Simulation summary

| formula | space group | system | method | remark | result | lab value |
|---|---|---|---|---|---|---|
| TiAl2 | Cmmm | (100) surface, 3.9 Å film | RPBE | doubtful: it includes the strain energy of another functional's geometry | surface energy 1.60 J/m² | - |
| cubic NaKSe(110) | F4̄3m | 5.2 Å thick film | SevenNet-0 (machine-learned potential) | - | surface energy 0.18 J/m² | - |
| tetragonal SnPbTe₂(110) | P4/mmm | 9.7 Å thick film | DFT (PBE) | - | electron affinity 3.83 eV | - |
| BaCu2O2 | I41/amd | - | rSCAN | doubtful: it includes the strain energy of another functional's geometry | formation energy -1.48 eV per atom | - |
| tetragonal Na₃K₂Cl₅ | I4/mmm | - | PBE+D3 | doubtful: it includes the strain energy of another functional's geometry | formation energy -1.98 eV per atom | - |
| rock-salt AgCl | Fm3̄m | - | PBEsol+D3 | - | calculated widest gap near the Fermi level 0.699 eV; calculated gap between filled and empty levels 0.699 eV | band gap = 3.25 eV (rock salt, indirect) |
| rock-salt CaTe(110) | Fm3̄m | 15.6 Å thick film | HSE06 hybrid DFT | - | calculated band gap 2.13 eV | bulk CaTe (Fm-3m): optical gap = 4.1 eV |
| rhombohedral Ga₂CS(112̄0) | R3m | 5.3 Å thick film | DFT (PBE) | - | electron affinity 4.42 eV | - |
| trigonal MoTaS₃Se | P3m1 | - | r2SCAN+rVV10 | - | density of states within about 0.4 eV of the Fermi level 0.337 states/eV per atom | - |
| chalcopyrite CuGaSe2 | I-42d | (110) surface, 13.8 Å film | r2SCAN meta-GGA | - | calculated smallest direct gap 1.191 eV | bulk CuGaSe2 (chalcopyrite, I-42d): band gap = 1.67 eV (direct) |
| triclinic NbTaAl₂N₄O₂ | P1 | neutral N vacancy defect (site 4 of 4), 30-atom supercell | HSE06+D3(BJ) | doubtful | calculated widest gap near the Fermi level 1.518 eV | - |
| trigonal BAs | P3m1 | freestanding sheet, N = 2 layers | GLLB-SC | - | mean electron effective mass 0.33 electron masses | - |
| orthorhombic TaCrO₄(100) | Cmmm | 13.0 Å thick film | DFT (PBE) | - | largest spin moment on one atom 2.290 μB | - |
| rutile-type ZrO₂(100) | - | 7.4 Å thick film | HSE06@PBE | - | ionization potential 8.66 eV | - |
| orthorhombic Cs₄PF(100) | Pmn2₁ | 11.4 Å thick film | DFT (PBEsol) | - | work function 1.81 eV | - |
| rhombohedral SnPbI₆ | R3 | - | PBE+D3 | without LO-TO splitting | highest zone-center phonon frequency 149 cm⁻¹ | - |